fcc iridium (Fm-3m, #225), -3% biaxial strain in the (110) plane | LDA | volume 13.2 Å^3/atom [observed: unstrained Ir (Fm-3m): volume 14.15 Å³/atom (diffraction)]
Nb3Ta7 (C2/m, #12), on the lattice of Nb3Mo7 | TM | DOS near E_F (about ±0.2 eV) 1.203 states/eV per atom
IrPd7 (Fm-3m, #225) | GFN1-xTB (tight binding) | lowest zone-centre optic mode frequency (negative when imaginary) 83.64 1/cm
Ti4O5 (I4/m, #87), -2% biaxial strain in the (100) plane | PBEsol | volume 9.6 Å^3/atom
TaNbRu2Ni4 (Pmm2) | PBEsol | DOS near E_F (about ±0.2 eV) 0.684 states/eV per atom
HfCuPb (Pnma, #62), +2% biaxial strain in the (100) plane, other dimensions held | r²SCAN | DOS near E_F (about ±0.4 eV) 0.499 states/eV per atom | strain energy 9.279 meV/atom | mean in-plane stress σ_∥ (positive = tensile) 3.846 GPa
Pt5Cd (Cmmm) | r²SCAN | formation energy -0.16 eV atom⁻¹
InGa2TeSe2 (P3m1) | M06-HF | computed E_g 5.52 eV